At the AM05 level, Ni2SnSb (space group P-6m2) shows a near-Fermi-level density of states (DOS, window half-width ≈ 0.2 eV) of 0.484 states/eV per atom and a mean Fermi velocity ⟨vF⟩ of 6.631 10⁵ m/s. At the Stillinger-Weber (force field) level, Cd2SSe (space group I-42d) shows a minimum optical phonon frequency ω_min at the Γ point (imaginary modes negative) of 112.5 1/cm. At the PBEsol level, BaMgPd2Zn (space group I-4m2) (remark: without LO-TO splitting) shows a highest optical phonon frequency at Γ of 259 1/cm. According to PBEsol+U, SrIrO6I (space group P312) has an effective mass of electrons of 1.28 m0. At the r2SCAN level, Hf8CuRuRh2 (space group I4/mmm) shows a calculated band-gap energy of 0.00 eV. According to HISS, zinc indium selenide (space group P-42m) has an incompressibility of 41 GPa. According to LDA, Nb2Ag (space group P4/nmm) has a near-Fermi-level density of states (DOS, window half-width ≈ 0.4 eV) of 0.871 states/eV per atom. According to SOGGA, CsYLuF7 (space group Amm2) has a formation energy per atom of -3.83 eV per atom. At the LDA level, SnSi5C6 (space group P1) (remark: doubtful: the gap is so narrow that the bands may be inverted) shows an effective mass of electrons of 0.30 m0. At the LDA level, Cd2Mg2SSe3 (space group P3m1) shows an atomic volume of 25.3 Å³/atom. At the r2SCAN level, Zn4TaNbN6 (space group Cm) shows an atomic volume of 12.6 Å³/atom. At the LDA+U level, BaSrZn2O2S2 (space group P3m1) shows an effective mass of electrons of 0.24 m0. According to MACE-MPA-0 (machine-learned potential), Ni5InTe (space group P4/mmm) has a minimum optical phonon frequency ω_min at the Γ point (imaginary modes negative) of 87.04 1/cm. At the PBEsol level, Sc3Ir2Cu (space group P4/mmm) shows a bulk resistivity × MFP, c direction of 11.56 10⁻¹⁶ Ω m², a Poisson's ratio (Hill) of 0.297, a longitudinal wave velocity of the polycrystalline aggregate of 4.869 km s⁻¹, a transverse elastic wave velocity in the polycrystal of 2.616 km s⁻¹ and an elastic Debye temperature θD of 342.4 K. According to HISS, KH4WNS4 (space group I-4) has a calculated lowest direct bandgap of 3.249 eV. According to B3LYP+SOC, high-temperature hexagonal barium aluminum oxide (uniaxial [1-100] strain of +0.75%) has an atomic volume of 15.3 Å³/atom. In the lab, unstrained BaAl2O4 (P6322) shows a volume of 14.82 Å³/atom (diffraction). At the r2SCAN+D3(BJ) level, ZrTi3F8 (space group R3m) (remark: doubtful) shows an effective mass of electrons of 3.58 m0. At the r2SCAN level, Ti4MgC2P (space group P-6m2) shows a phonon-induced electrical resistivity parallel to the basal plane at 300 K of 22.36 μΩ-cm, a 300 K lattice-scattering resistivity along c of 128.1 μΩ-cm, a λ of 0.383 and an electronic mean free path ℓ at 300 K of 4.771 nm. According to r2SCAN, NbV2CN2 (space group Amm2) (lattice parameters set to NbMo2CN2 values) has a calculated band-gap energy of 0.00 eV. According to MACE-MPA-0 (machine-learned potential), Au2SnSb (space group R-3m) (remark: without LO-TO splitting) has a highest optical phonon frequency at Γ of 94 1/cm. According to WC, LiBaSb (space group P-6m2) has a hole conductivity effective mass (directional harmonic mean) of 0.147 m0. According to DSH, K2Li2PtO4 (space group C2/m) (uniaxial [001] strain of +0.5%) has a calculated lowest direct bandgap of 5.051 eV. According to MVS, Co2VSi3 (space group P-4m2) has a near-Fermi-level density of states (DOS, window half-width ≈ 0.2 eV) of 0.443 states/eV per atom. At the PBEsol level, palladium monogermanide (space group P4/nmm) shows a near-Fermi-level density of states (DOS, window half-width ≈ 0.2 eV) of 0.220 states/eV per atom, a mean Fermi velocity ⟨vF⟩ of 7.987 10⁵ m/s, a directionally averaged bare plasma frequency of 5.406 eV, an in-plane Drude plasma frequency of 5.165 eV, a Drude plasma energy ħω_p along the c axis of 5.859 eV and a direction-averaged ρλ of 17.12 10⁻¹⁶ Ω m². At the N12 level, Rb2LiYI6 (space group Fm-3m) (remark: without LO-TO splitting) shows a highest optical phonon frequency at Γ of 184 1/cm. At the r2SCAN level, Ba2SrWO6 (space group C2/m) (remark: without LO-TO splitting) shows a highest optical phonon frequency at Γ of 812 1/cm. At the MACE-MPA-0 (machine-learned potential) level, Sr2PbO4-type dicadmium stannate (-1.2% equibiaxial strain in (100)) (remark: without LO-TO splitting) shows a highest optical phonon frequency at Γ of 576 1/cm. According to PET-OMat-S (machine-learned potential), Y2ScPt6Pd3 (space group C2/m) has an incompressibility of 159 GPa. At the HSE12s level, MgIn2Sc3Cu6 (space group Immm) shows an atomic volume of 16.6 Å³/atom. According to PBEsol, LaCoNiAs2 (space group I-4m2) (-2% uniaxial strain along [001]) has an atomic volume of 16.5 Å³/atom. At the PBEsol level, CsSn4Bi3 (space group P4/mmm) shows a minimum optical phonon frequency ω_min at the Γ point (imaginary modes negative) of 20.81 1/cm. At the PET-MAD-S 1.6 (machine-learned potential) level, Ta2W4Ti (space group R-3m) (remark: without LO-TO splitting) shows a highest optical phonon frequency at Γ of 225 1/cm.